First-principles data

Ti4PbN2 (Cmcm, No. 63); r²SCAN; formation energy: -1.1 eV/atom
Pb2CrWO6 (Fm-3m, No. 225), uniaxial strain ε = +0.8% along [110]; r²SCAN; net magnetic moment: 0.2 μB/atom
In6AsSb5 (Pmmm, No. 47); r²SCAN; formation energy: 0.1 eV/atom
TaNb6WC4 (P3m1, No. 156), at 2 gigapascals; r²SCAN; volume: 14 Å³/atom
La7YO12 (Pm); PBE0-1/3; onset of strong absorption (10 per μm): 6.614 eV; reflectance at 589 nm: 11.09 %; refractive index at 589 nm: 1.999; extinction coefficient at 589 nm: 0.000; refractive index at 193 nm: 2.485; extinction coefficient at 193 nm: 0.103
Cd3ZnSeTe3 (P3m1); HSE06; mean electron effective mass: 0.11 m_e
Hf2ZnAl (Pmmm, No. 47); HSE06 (remark: without LO-TO splitting); highest zone-center phonon frequency: 280 cm-1
U2Nb (I4/mmm, No. 139); WC; calculated band gap: 0.0 eV
BiInF6 (R-3, No. 148); PET-MAD-S 1.6 (machine-learned potential) (remark: without LO-TO splitting); highest zone-center phonon frequency: 539 cm-1
NaICl2 (P63/mmc, No. 194); HSE06; calculated smallest direct gap: 2.655 eV; hole mass (harmonic mean over directions): 1.344 m_e
C3H5N5 (P21/c, No. 14), at 4 gigapascals; r2SCAN+D3(BJ); lattice constant a: 6.635 Å; lattice constant b: 6.598 Å; lattice constant c: 9.067 Å; density: 1.922 g/cm³; mean distance to the nearest neighbour: 1.164 Å; shortest distance from H to its first shell of neighbours: 1.028 Å
rambergite (manganese sulfide), at 6 gigapascals; PBEsol (remark: not the ground state); volume: 12 Å³/atom; vs lab value: MnS (F-43m) at ambient pressure: volume = 21.95 Å³/atom (diffraction)